With r²SCAN, we obtain for B27 SiTi a volume of 15 Å³ per atom.

Calculations on trigonal Ca3OSn2Sr3 [#156] (1 + 1 superlattice) with GGA-PBEsol yield a volume of 28 Å³ per atom.

Calculations on tetragonal BiMgSr [#139] with r²SCAN yield a volume of 31 Å³ per atom.

With HISS, we obtain for tetragonal Hf2InSc4Tl [#123] (2 + 2 superlattice) a volume of 23 Å³ per atom.

Calculations on SnPbO2 [P21/m] (2 + 2 superlattice) with r²SCAN+D3(BJ) yield a volume of 19 Å³ per atom.

With r²SCAN, we obtain for monoclinic BaBi2CaPt4Sb2 [#6] (1 + 1 superlattice) a volume of 25 Å³ per atom.

Calculations on triclinic AgCaMgSr [#2] (2 + 2 superlattice) with GGA-PBEsol yield a volume of 31 Å³ per atom.

With r²SCAN, we obtain for monoclinic CoMo4NiRh2 [#11] (2 + 2 superlattice) a volume of 14 Å³ per atom.

With r²SCAN, we obtain for tetragonal AsSbSe2U2 [#115] (1 + 1 superlattice) a volume of 25 Å³ per atom.

Calculations on orthorhombic PdPtV [#47] (1 + 1 superlattice) with HSEsol+SOC yield a volume of 14 Å³ per atom.

Calculations on SiGeS4 [P21] with r²SCAN+D3(BJ) yield a volume of 24 Å³ per atom.

Calculations on Ti2Pd2SiGe [Pmc21] (4 + 4 superlattice) with r²SCAN yield a volume of 15 Å³ per atom.

Calculations on monoclinic IrRhTi [#13] (2 + 2 superlattice) with GGA-PBEsol yield a volume of 14 Å³ per atom.

Calculations on orthorhombic AlSiTa [#31] (2 + 2 superlattice) with r²SCAN yield a volume of 15 Å³ per atom.

Calculations on Mg4Ag6InHg [P2/m] (1 + 1 superlattice) with r²SCAN yield a volume of 18 Å³ per atom.

Calculations on rhombohedral CoNiPtSi3 [#160] with GGA-PBEsol yield a volume of 13 Å³ per atom.

Calculations on orthorhombic SiTa [#62] with GGA-PBEsol yield a volume of 15 Å³ per atom.

With GGA-PBEsol, we obtain for orthorhombic KNb2O6Rb [#38] (2 + 2 superlattice) a volume of 13 Å³ per atom.

Calculations on orthorhombic Cl5KRbTi [#25] (2 + 2 superlattice) with MACE-MPA-0 (machine-learned potential) yield a volume of 31 Å³ per atom.

Calculations on Ca2Mg2TaNbN6 [P1] (2 + 2 superlattice) with r²SCAN yield a volume of 14 Å³ per atom.

Calculations on BaPbTi2O6 [P4mm] (2 + 2 superlattice) with HSE yield a volume of 13 Å³ per atom.

Calculations on tetragonal AlCuPd2 [#123] (1 + 1 superlattice) with HSE yield a volume of 14 Å³ per atom.

Calculations on rhombohedral CoIr2NiSc4 [#166] (2 + 2 superlattice) with r²SCAN yield a volume of 16 Å³ per atom.

With r²SCAN, we obtain for Cs3Rb3TeSe5 [P31m] (2 + 2 superlattice) a volume of 44 Å³ per atom.

Calculations on SnSi3 [I-42d] with PET-MAD-S 1.6 (machine-learned potential) yield a volume of 23 Å³ per atom.

Calculations on MoAs2 [C2/m] with MACE-MPA-0 (machine-learned potential) yield a volume of 17 Å³ per atom. In experiments on MoAs2 (C2), the volume is 16.77 Å³/atom (diffraction).

With MACE-MPA-0 (machine-learned potential), we obtain for UBiTe [P4/nmm] a volume of 30 Å³ per atom.

Calculations on tetragonal FeNi2W [#123] with HSE yield a volume of 11 Å³ per atom.

Calculations on tetragonal Cu2Ni2RhTi [#115] (2 + 2 superlattice) with WC yield a volume of 12 Å³ per atom.

With PET-MAD-S 1.6 (machine-learned potential), we obtain for Ti4V [I4/m] (remark: doubtful: it relaxed to a cell whose proportions differ from the given one's by over 8%) a volume of 17 Å³ per atom.

Calculations on hexagonal CaOSZn [#186] with r²SCAN yield a volume of 17 Å³ per atom.

With SevenNet-0 (machine-learned potential), we obtain for hexagonal CGa2GeTi4 [#187] (2 + 2 superlattice) a volume of 15 Å³ per atom.